DFT results

C15 LaRh2 (Fd-3m)
functional: DFT (PBEsol)
shear modulus (Hill average): 51.03 GPa
Young's modulus (Hill average): 137.9 GPa
elastic constant C11: 198.4 GPa
elastic constant C12: 132.3 GPa
elastic constant C44: 68.30 GPa
Drude plasma energy (mean over directions): 3.612 eV

ordered Hf0.5Ti1.5N (Amm2)
functional: PET-OMat-S (machine-learned potential)
shear modulus (Hill average): 108.9 GPa
Young's modulus (Hill average): 274.8 GPa
Poisson's ratio (Hill average): 0.261
longitudinal speed of sound in a polycrystal: 6.786 km/s
transverse speed of sound in a polycrystal: 3.858 km/s
elastic Debye temperature: 539.8 K

CuY (Pm-3m)
functional: PET-OMAD-S (machine-learned potential)
shear modulus (Hill average): 33.67 GPa
Young's modulus (Hill average): 87.45 GPa
elastic constant C11: 111.9 GPa
elastic constant C12: 52.62 GPa
elastic constant C44: 36.68 GPa
Poisson's ratio (Hill average): 0.299
lab value: C11 113.4 GPa (300 K, experiment quoted from Morris et al. 2004), C12 48.4 GPa (300 K, experiment quoted from Morris et al. 2004), C44 32.3 GPa (300 K, experiment quoted from Morris et al. 2004), Poisson's ratio 0.3 (from measured elastic constants)

dolomite (MgCaC2O6)
functional: PET-OMAD-S (machine-learned potential)
shear modulus (Hill average): 44.52 GPa
Young's modulus (Hill average): 115.2 GPa
elastic constant C11: 200.9 GPa
elastic constant C12: 70.51 GPa
elastic constant C13: 58.02 GPa
elastic constant C33: 106.8 GPa
lab value: shear modulus 45 GPa (dolomite, isotropic polycrystalline average), Young's modulus 116.6 GPa (dolomite), C11 205 GPa (dolomite, 298 K), C12 71 GPa (dolomite), C13 57.4 GPa (dolomite, 298 K), C33 113 GPa (dolomite, 298 K)

BeCl2 (beryllium chloride) (P3121)
functional: PET-OMAD-S (machine-learned potential)
shear modulus (Hill average): 14.31 GPa
Young's modulus (Hill average): 35.17 GPa
elastic constant C11: 31.47 GPa
elastic constant C12: 12.28 GPa
elastic constant C13: 12.84 GPa
elastic constant C33: 65.44 GPa

VTaB2 (P-6m2)
functional: MACE-MPA-0 (machine-learned potential)
shear modulus (Hill average): 42.54 GPa
Young's modulus (Hill average): 117.7 GPa
elastic constant C11: 202.8 GPa
elastic constant C12: 180.2 GPa
elastic constant C13: 70.11 GPa
elastic constant C33: 490.0 GPa

BeTe (beryllium telluride) (F-43m)
functional: DFT (PBEsol)
shear modulus (Hill average): 40.71 GPa
Young's modulus (Hill average): 99.73 GPa
elastic constant C11: 100.0 GPa
elastic constant C12: 40.55 GPa
elastic constant C44: 50.23 GPa
Poisson's ratio (Hill average): 0.225
lab value: BeTe (F-43m): C11 89 GPa (film, Raman frequencies of folded acoustic phonons)

ScLiS2 (R-3m), under uniaxial strain of +1.5% in the [1-100] direction
functional: DFT (PBEsol)
shear modulus (Hill average): 39.12 GPa
Young's modulus (Hill average): 95.67 GPa
energy relative to the unstrained cell: 1.448 meV/atom
uniaxial stress, positive in tension: 1.847 GPa
Poisson's ratio (Hill average): 0.223

SrCd3O4 (Pm-3m)
functional: DFT (PBEsol)
shear modulus (Hill average): 56.27 GPa
Young's modulus (Hill average): 146.9 GPa
highest zone-centre vibration of the computed cell: 439.9 cm⁻¹
energy of mixing from CdO and SrO in the Fm-3m structure: 28.72 meV/atom
Poisson's ratio (Hill average): 0.306
longitudinal speed of sound in a polycrystal: 5.261 km/s

SrPb (Cmcm)
functional: PET-OMAD-S (machine-learned potential)
shear modulus (Hill average): 15.88 GPa
Young's modulus (Hill average): 39.85 GPa
Poisson's ratio (Hill average): 0.255
longitudinal speed of sound in a polycrystal: 2.642 km/s
transverse speed of sound in a polycrystal: 1.515 km/s
elastic Debye temperature: 152.6 K

rock-salt RbF (Fm-3m)
functional: DFT (PBE)
shear modulus (Hill average): 13.16 GPa
Young's modulus (Hill average): 33.52 GPa
elastic constant C11: 48.84 GPa
elastic constant C12: 12.61 GPa
elastic constant C44: 10.60 GPa
lab value: shear modulus 13 GPa (rocksalt), Young's modulus 33.35 GPa (NaCl structure, polycrystal, 298 K, Voigt-Reuss-Hill average of single-crystal constants, from single-crystal elastic constants), C11 55.25 GPa (300 K), C12 14 GPa (295 K), C44 9.25 GPa (rocksalt)

AlBNP (R3m)
functional: DFT (PBEsol)
shear modulus (Hill average): 116.4 GPa
Young's modulus (Hill average): 284.7 GPa
elastic constant C11: 373.4 GPa
elastic constant C12: 79.76 GPa
elastic constant C13: 60.21 GPa

ordered Cd0.5Zn0.5Te (P-4m2)
functional: DFT (PBEsol)
shear modulus (Hill average): 18.03 GPa
Young's modulus (Hill average): 47.88 GPa
elastic constant C11: 74.52 GPa
elastic constant C12: 25.27 GPa
elastic constant C13: 38.91 GPa

Au3AgMg4Sb4 (P-43m)
functional: PET-OMAD-S (machine-learned potential)
shear modulus (Hill average): 20.36 GPa
Young's modulus (Hill average): 55.51 GPa
highest zone-centre vibration of the computed cell: 209.8 cm⁻¹
energy of mixing from MgAgSb and MgAuSb in the F-43m structure: 3.589 meV/atom
Poisson's ratio (Hill average): 0.364
longitudinal speed of sound in a polycrystal: 3.466 km/s

AlGa2P2Sb (Cm)
functional: PET-OMat-S+D3(BJ) (machine-learned potential)
shear modulus (Hill average): 40.36 GPa
Young's modulus (Hill average): 101.6 GPa
Poisson's ratio (Hill average): 0.259
Vickers hardness (empirical estimate): 6.095 GPa
longitudinal speed of sound in a polycrystal: 5.391 km/s
transverse speed of sound in a polycrystal: 3.076 km/s

CdZnC2O6 (R-3)
functional: DFT (PBEsol)
shear modulus (Hill average): 44.17 GPa
Young's modulus (Hill average): 117.7 GPa
highest zone-centre vibration of the computed cell: 1395 cm⁻¹
energy of mixing from CdCO3 and ZnCO3 in the R-3c structure: -0.619 meV/atom
Poisson's ratio (Hill average): 0.333
longitudinal speed of sound in a polycrystal: 6.072 km/s